Calculated properties

As measured, unstrained B (phase not stated) has a band gap of 1.5 eV (300 K). DFT-r2SCAN predicts that alpha-boron ((10-10)-plane biaxial strain: -2.4%) has a theoretical E_g of 1.4 eV.
When unstrained BaF2 (Fm-3m) is measured, the band gap is 10.5 eV. RPBE gives frankdicksonite (barium fluoride) ((111)-plane biaxial strain: -1%) a theoretical E_g of 6.7 eV.
PBE+rVV10L gives MgZnO2 (space group P-4m2) (+1% biaxial strain in the (100) plane) a V/N of 12 Å³ per atom.
MACE-MPA-0 (machine-learned potential) gives zinc-blende gallium phosphide (space group F-43m, #216) ((001)-plane biaxial strain: +0.75%) an elastic strain energy of 0.880 meV per atom and a half-trace of the in-plane stress tensor (compression negative) of 0.896 GPa.
In experiments on unstrained SiC (3C, F-43m), the hole mass is 0.45 m_e. PBE+D3(BJ) gives zinc-blende silicon carbide (under uniaxial strain of -1% in the [110] direction) a hole eff. mass (directional harmonic avg.) of 0.515 mₑ, an elastic strain energy of 1.543 meV per atom and a tension-positive uniaxial stress of -4.872 GPa.
In the lab, ZnO (P63mc) shows a thermal conductivity of 60 W/(m K) (300 K). DFT-PBEsol gives zinc-blende ZnO an orientation-averaged phonon thermal conductivity at 300 K of 53.28 W m-1 K-1 and an isotropic average of the lattice thermal conductivity tensor at 300 K in the absence of isotopic disorder of 59.76 W m-1 K-1.
DFT-PBEsol predicts that LuInO3 (space group R-3c, #167) (remark: without LO-TO splitting) has an ω_max(Γ) of 599 1/cm.
PET-OMAD-S+D3(BJ) (machine-learned potential) gives AlBNAs (space group R3m, #160) a frequency of the lowest Γ-point optical mode (negative values denote imaginary frequencies) of 149.9 1/cm.
PET-OMAD-S (machine-learned potential) predicts that A15 Mo3Ga (space group Pm-3n) has a compression modulus of 231 GPa.
PET-OMAD-S (machine-learned potential) gives defect chalcopyrite zinc gallium selenide (space group I-4, #82) a V/N of 24 Å³ per atom.
DFT-PBE predicts that niobium diphosphide (NbP2) (space group P6/mmm, #191) has a theoretical E_g of 0.0 eV.
DFT-PBEsol predicts that Cd2ZnTe3 (space group I-4m2, #119) (remark: without LO-TO splitting) has an ω_max(Γ) of 174 1/cm.
In the lab, VN (Fm-3m) shows a resistivity of 85 μΩ cm (295 K, handbook value) and an electron–phonon coupling constant of 0.54 (by McMillan's formula, Coulomb parameter 0.11). In the lab, VN (fcc, Fm-3m) shows a resistivity of 85 μΩ cm. DFT-r2SCAN predicts that vanadium nitride (VN) (space group P-62m, #189) has a basal-plane resistivity due to electron-phonon scattering at 300 K of 17.51 μΩ-cm, a phonon resistivity ρ_ph parallel to c at T = 300 K of 28.76 μΩ-cm, an EPC constant λ of 0.203 and an electron mean free path λ (300 K) of 11.61 nm.
Stillinger-Weber (force field) gives zinc-blende ZnS ((001)-plane biaxial strain: -1%) an elastic strain energy of 1.157 meV per atom and a half-trace of the in-plane stress tensor (compression negative) of -0.983 GPa.
In the lab, GeO2 (P42/mnm) shows a shear modulus of 150.8 GPa (rutile structure, 298 K, isotropic average), a Young's modulus of 378 GPa (tetragonal), a C11 of 337.2 GPa (single crystal, ultrasonics), a C12 of 188.2 GPa (rutile structure, 298 K), a C13 of 187.4 GPa (rutile structure, 298 K) and a C33 of 599.4 GPa (rutile structure, 298 K). DFT-PBEsol gives rutile GeO2 (space group P42/mnm) an isotropic shear modulus μ (Hill approximation) of 132.4 GPa, a Young's modulus (Voigt–Reuss–Hill average) of 333.1 GPa, an elastic modulus C11 of 290.8 GPa, an elastic modulus C12 of 172.3 GPa, an elastic modulus C13 of 166.7 GPa and an elastic modulus C33 of 535.6 GPa.
revPBE predicts that Zr4CN3 (space group Pm-3m, #221) has a density of electronic states g(E) within roughly 0.2 eV on either side of the Fermi level of 0.301 states/eV per atom.
Measurements on unstrained SiO2 (P42/mnm) find an optical gap of 8.75 eV (single crystal, 290 K, optical absorption threshold). AM05 gives stishovite (silica) (uniaxial strain ∥ [110]: -3.6%, transverse dimensions constant) a theoretical min. direct gap of 5.630 eV.
Experiment gives SnO2 (P42/mnm) a volume of 11.92 Å³/atom (diffraction). DFT-PBE gives tetragonal rutile tin dioxide a V/N of 13 Å³ per atom.
PBEsol0 gives Al2PSb (space group P-4m2, #115) (under uniaxial strain of -2% in the [100] direction) a theoretical E_g of 1.6 eV.
Experimentally, LiF (Fm-3m) has a highest zone-centre phonon of 305.2 cm⁻¹. DFT-PBEsol predicts that B1 lithium fluoride (remark: without LO-TO splitting) has an ω_max(Γ) of 303 1/cm.
Experiment gives unstrained ZrH2 (I4/mmm) a volume of 9.09 Å³/atom (diffraction). DFT-PBEsol predicts that ε-zirconium dihydride (under uniaxial strain of -3.6% in the [100] direction) has a V/N of 9 Å³ per atom.
MACE-MPA-0 (machine-learned potential) predicts that TiSiC2 (space group P3m1) has an isotropic shear modulus μ (Hill approximation) of 54.76 GPa, a Young's modulus (Voigt–Reuss–Hill average) of 147.0 GPa, an elastic modulus C11 of 284.9 GPa, an elastic modulus C12 of 125.7 GPa, an elastic modulus C13 of 134.8 GPa and an elastic modulus C33 of 143.9 GPa.
As measured, BP (F-43m) has a smallest direct gap of 4.25 eV (film, photo- and electroreflectance). DFT-PBEsol predicts that wurtzite boron phosphide ((11-20)-plane biaxial strain: +2.4%) has a theoretical min. direct gap of 2.378 eV.
DFT-PBEsol predicts that Zn2SSe (space group P-4m2, #115) ((001)-plane biaxial strain: -3%) has a lattice strain perpendicular to the (001) planes of 3.554 %.
DFT-PBEsol predicts that greenockite (cadmium sulfide) (at 2 gigapascals) has a dilatation ΔV/V of -2.971 %.
DFT-r2SCAN predicts that tetragonal silicon disulfide (space group I-42d, #122) ((001) plane strained biaxially by -4.5%, remaining dimensions unchanged) has a theoretical E_g of 3.1 eV.
In experiments on Mg (P63/mmc), the C44 is 16.4 GPa (hcp, single crystal, 300 K), the Poisson's ratio is 0.277 (hcp (A3)), the longitudinal speed of sound is 5.77 km/s (drawn, annealed), the transverse speed of sound is 3081 m/s (polycrystal, 298 K, as-extruded, textured, shear polarised along transverse direction, ultrasonic pulse) and the Debye temperature is 400 K (calorimetric, low-temperature limit). PET-OMAD-S (machine-learned potential) gives hcp magnesium an elastic modulus C44 of 18.29 GPa, a highest phonon frequency at q = 0 for the cell used in the calculation of 250.6 1/cm, a VRH Poisson's ratio of 0.266, a polycrystalline longitudinal sound velocity of 5.853 km/s, a polycrystalline shear wave velocity of 3.303 km/s and a θ_D from elastic constants of 388.0 K.
DFT-r2SCAN gives NiIn2 (space group I4/mcm, #140) a theoretical E_g of 0.0 eV.
DFT-PBEsol predicts that Li2IBr (space group P4/mmm, #123) has a θ_D from elastic constants of 234.6 K.
Experiment gives BaMoO4 (scheelite, I41/a) at ambient pressure a = 5.56, c = 12.76 Å. DFT-PBEsol predicts that scheelite-type barium molybdate (at 12 gigapascals) (remark: doubtful) has a c of 11.68 Å.
GLLB-SC predicts that GaAl2N3 (space group I-4m2, #119) (remark: doubtful) has a hole eff. mass (directional harmonic avg.) of 0.635 mₑ.
DFT-PBEsol gives TaCoCuAl (space group P4mm, #99) a compression modulus of 188 GPa.